First-principles data

At the hybrid DFT (HSE06) level, Ga4As2Se3 (space group Imm2, no. 44) shows a volume per atom of 24.6 Å³/atom.

According to r2SCAN+rVV10, Lu2NiSn6 (space group Cmmm, no. 65) has a net magnetization of 0.00 μB per atom.

At the DFT (r2SCAN) level, CaYbNi2H4 (space group P4/mmm, no. 123) shows an E_f of -0.45 eV/atom.

According to RPBE, CaSn3 (space group Pm-3m, no. 221) (compare: mixture) has a V0 (RPBE) of 28.25 Å³/atom and an energy of formation E_f at the RPBE level of -0.338 eV/atom. Experimentally, CaSn3 (Pm-3m) has a volume of 26.49 Å³/atom (diffraction) and a formation enthalpy of -180 kJ/mol.

At the DFT (r2SCAN) level, Mn8Al3B6 (space group Cmmm, no. 65) shows a G of 121.2 GPa and a Young's modulus of elasticity of 288 GPa.

At the DFT (r2SCAN) level, BaCu2GeS4 (space group I-42m, no. 121) shows an electronic contribution to the dielectric constant of 6.94, a lowest optic-mode frequency ω_opt,min of 43 cm^-1, a highest Γ-point phonon frequency including LO–TO splitting of 413 cm^-1 and a vibrational frequency of copper moving in phase with its own copies of 88 cm^-1.

According to DFT (r2SCAN), CsSnAs3O6 (space group R3, no. 146) has an electron density-of-states effective mass of 5.70 m_e, a m*e along the lightest axis of 1.15 m_e, an electron effective mass in the heaviest direction of 1.91 m_e, an energy of the next band above the CBM at the same k-point, relative to the CBM of 0.39 eV, a density of states effective mass of holes mdh of 2.41 m_e and a lowest hole effective mass in any crystal direction of 0.60 m_e.

According to hybrid DFT (HSE06), AgBiTe2 (space group R-3m) has a net magnetization of 0.00 μB per atom.

According to DFT (r2SCAN), LuOBr (space group P4/nmm, no. 129) has a volume per atom of 20.3 Å³/atom. In experiments on it, the volume is 19.73 Å³/atom (293 K, diffraction).

At the r2SCAN+D4 level, AgAsS (space group Pnma, no. 62) shows a volume per atom of 23.0 Å³/atom.

According to r2SCAN+U, RbSrCo2O4 (space group I-4, no. 82) has a volume per atom of 14.9 Å³/atom.

At the r2SCAN+rVV10 level, In2Ge3Se2Cl2 (space group Cm, no. 8) shows a mass density of 4.62 g/cm3 and a cohesive energy of 3.41 eV/atom.

According to DFT (r2SCAN), Ba2FeIO6 (space group Cm, no. 8) has a calculated direct band gap of 1.11 eV.

According to r2SCAN, of the electrons alone, at long wavelengths, YPaPoO6 (space group C2/m, no. 12) has a RI of 2.430 and an optical anisotropy Δn of 0.075.

At the DFT (r2SCAN) level, KTl2AlF6 (space group Fm-3m, no. 225) shows an electronic contribution to the dielectric constant of 2.72, a frequency of the lowest-lying optic mode at the zone centre of -47 cm^-1 and a highest Γ-point phonon frequency including LO–TO splitting of 629 cm^-1.

According to Boltzmann equation in PET-MAD, on a structure that the potential relaxed and DFT didn't, RaZnAsF (space group P4/nmm, no. 129) (temperature: 300) has a directionally averaged lattice contribution to the thermal conductivity at 300 K (MLFF + BTE) of 2.72 W/m·K, a maximum directional lattice thermal conductivity κ_lat at T = 300 K (BTE with MLIP force constants) of 3.33 W/m·K, a smallest eigenvalue of κ_lat (ML potential, phonon BTE, T = 300 K) of 1.50 W/m·K, a highest-to-lowest directional ratio of lattice thermal conductivity κl at 300 K obtained by solving the BTE with a machine learning potential (MLP) of 2.22, an average isotopically pure lattice thermal conductivity at 300 K (BTE, machine-learning potential) of 2.73 W/m·K and a mean relative phonon linewidth at 300 K (BTE, machine-learning potential) of 2.7 %.